Computed values

| formula | symmetry | case | measured | theory | remark | result |
|---|---|---|---|---|---|---|
| Y₂FrF₇ | Cmmm, #65 | oxygen substituting for fluorine (O_F) (site 2 of 3), 1 out of 21 | - | DD-PBE0 | doubtful | computed widest gap near the Fermi level 7.188 eV |
| NbYN₂(0 1 0) surface | Pnma, #62 | 6.5 Å thick | - | DFT-HSE06 | - | computed band gap 0.00 eV |
| ordered Mg₀.₅Zn₀.₅SiP₂ | I4̄, #82 | beryllium substituting for magnesium (Be_Mg), 1 out of 5 | - | LC-ωPBE | - | computed widest gap near the Fermi level 6.394 eV; computed gap between filled and empty levels 6.394 eV |
| Co (cobalt) | P6/mmm, #191 | (0001)-oriented surface, 8.0 Å thick | Co (hcp, P63/mmc): work function 5.1 eV ((0001) face, 300 K, photoemission) | DFT-HSE06 | doubtful: the cells may be in different spin or electronic states, so their differences needn't come from the stated change | work function 4.12 eV |
| Cs₃Bi₂Cl₉ (cesium nonachlorodibismuthate) | P321, #150 | (101̄1)-oriented surface, 10.8 Å thick | - | MS0 | doubtful: it includes the strain energy of another functional's geometry | surface energy 0.12 J/m2 |
| SnAlS₂(1 0 0) surface | I4/mcm, #140 | 7.8 Å thick | - | r2SCAN+SOC | - | density of states within about 0.2 eV of the Fermi level 0.328 states/eV per atom |
| Ba4PI5 | C2/m | - | - | HSE12s | - | computed band gap 2.40 eV |
| Ca2Pd9Sb4 | P-3m1 | neutral Pd interstitial, 45-atom cell, from the pure elements | - | DFT-PBEsol | - | defect formation energy -0.46 eV |
| FeRuTiGe(1 1 0) surface | F4̄3m, #216 | 10.4 Å thick | - | DFT-r2SCAN | doubtful: the cells may be in different spin or electronic states, so their differences needn't come from the stated change | work function 4.32 eV |
| akimotoite (magnesium metasilicate) | R3̄, #148 | tungsten substituting for silicon (W_Si), 1 out of 8 | undoped MgSiO3 (enstatite, Pbca): band gap 8.8 eV (300 K, normal-incidence specular reflectance) | DD-r2SCANH | doubtful | computed widest gap near the Fermi level 3.518 eV |
| Al₂Ni₂PtRu | P4mm, #99 | neutral ruthenium vacancy (V_Ru), 24-atom cell, μi = μi(pure element) | - | r2SCAN+rVV10 | - | defect formation energy 1.07 eV |
| AgCu | R-3m | (11-20) surface, 5.5 Å film | - | rMS-RPBEl | - | work function 3.98 eV |
| La₂CaO₄ | Fd3̄m, #227 | - | - | DFT-HSE06 | - | computed widest gap near the Fermi level 5.286 eV; computed gap between filled and empty levels 5.286 eV |
| Cu₂CaSi | P6₃/mmc, #194 | - | - | HSE12s | doubtful | density of states within about 0.4 eV of the Fermi level 0.244 states/eV per atom |
| HfFe2Al | P4/mmm | neutral Fe-on-Hf antisite, 32-atom cell, from the pure elements | - | DFT-r2SCAN | doubtful: two programs disagree under PBEsol | defect formation energy 0.46 eV |
| WTa₂Ge₃Si₃ | C2, #5 | - | - | PET-MAD-S 1.6 (machine-learned potential) | without LO-TO splitting | top optical phonon 355 cm-1 |
| Al₂Zn₃Ag₃(0 1 0) surface | C2/m, #12 | 9.1 Å thick | - | DFT-HSE06 | - | density of states within about 0.2 eV of the Fermi level 0.287 states/eV per atom |
| Mg5Rh6Bi | Cmmm | (010) surface, 19.8 Å film | - | r2SCAN+SOC | doubtful: it includes the strain energy of another functional's geometry | surface energy 1.79 J/m2 |
| Ni₃Pt₄Mo₂ | C2/m, #12 | - | - | DFT-HSE06 | - | computed band gap 0.00 eV |
| Ga₂In₄As₃Sb₃ | Pm, #6 | neutral antimony vacancy (V_Sb) (next to 2 Ga and 2 In), supercell of 24 atoms | - | DFT-PBEsol | - | mean outward shift of the defect site's first shell of neighbours -0.383 Å; largest shift of a host atom 1.544 Å |
| ZrCo₂Si₂ | I4/mmm, #139 | - | - | HSEsol | - | density of states within about 0.4 eV of the Fermi level 0.300 states/eV per atom |
| Pt₂CoSc | P4/mmm, #123 | - | - | MACE-MPA-0 (machine-learned potential) | - | bulk modulus 188 GPa |
| InAg₃ | C2/m, #12 | cadmium substituting for indium (Cd_In), 1 out of 8 | - | PET-OMat-S (machine-learned potential) | - | substitution energy -0.07 eV |
| ordered Mg₀.₂₅Cd₀.₇₅Se₀.₅Te₀.₅ | P3m1, #156 | sulfur substituting for selenium (S_Se) (site 1 of 4), 1 out of 12 | - | DFT-r2SCAN | - | lattice constant a 4.459 Å; lattice constant c 29.12 Å; mean distance from the doped site to its 4 nearest neighbours 2.593 Å; change in volume per atom -0.511 % |